formula  symmetry  system  method  remark  result  observed
Mg3BN3  P4/mmm  -  rSCAN  -  mean atomic volume 10.6 Å³ per atom  Mg3BN3 (P63/mmc): volume = 12.46 Å³/atom (diffraction)
Sr-Ca-Pt-Cd compound SrCaPt2Cd  #44  -  GGA-PBEsol  without LO-TO splitting  highest Γ-point phonon frequency 181 cm^-1  -
BaYCuSe3 (barium yttrium copper selenide)  #63  -3% biaxial strain in the (001) plane  r²SCAN  -  static dielectric constant 14.1  -
InLiRbCsH6  #156  +1.6% biaxial strain in the (0001) plane  GGA-PBEsol  -  strain energy per atom 1.182 meV per atom; mean biaxial stress (tension positive) 0.698 GPa  -
Al2Ga2As3Sb  #5  -1% biaxial strain in the (001) plane  GFN1-xTB (tight binding)  -  frequency of the lowest Γ-point optical mode (negative values denote imaginary frequencies) 38.47 cm^-1  -
Mo2WB6 (molybdenum tungsten boride)  #166  -  HISS  without LO-TO splitting  highest Γ-point phonon frequency 920 cm^-1  -
AgPdAl2  Fm-3m  -  GGA-PBEsol  -  incompressibility 143 GPa  -
tetragonal rutile SnO2  -  +3.6% biaxial strain in the (110) plane, other dimensions held  GGA-PBEsol  -  strain energy per atom 47.26 meV per atom; mean biaxial stress (tension positive) 15.71 GPa  -
In4P2AsSb  #156  -  LDA  -  mean atomic volume 27.9 Å³ per atom  -
Zn4CdSe4Te  #44  at 1.5 GPa  HSE  -  unit-cell parameter a 4.104 Å; cell parameter along the b axis 4.123 Å; cell length c 29.23 Å; crystal density 5.490 g/cm3; average distance from each atom to its closest neighbor 2.496 Å; shortest Se nearest-neighbour distance 2.464 Å  -
Mg-Hf-Pd compound MgHf2Pd3  #123  -  GGA-PBEsol  -  formation energy -0.66 eV per atom  -
ScBaSiF  #129  -  r²SCAN+D3(BJ)-ATM+SOC  -  formation energy -1.95 eV per atom  -
In4BP3Sb2  Cm  -  r²SCAN+rVV10  -  mean atomic volume 25.4 Å³ per atom  -
Be2HgS2Te  #156  -  HSE  -  DOS within ~0.4 eV of E_F 0.199 states/eV per atom  -
Pt-Sn compound Pt3Sn4  #12  -  SG4  -  DOS within ~0.4 eV of E_F 0.339 states/eV per atom  -
cubic double perovskite NbInPb2O6  -  -  r²SCAN+rVV10+SOC  -  theoretical E_g^dir 2.671 eV  -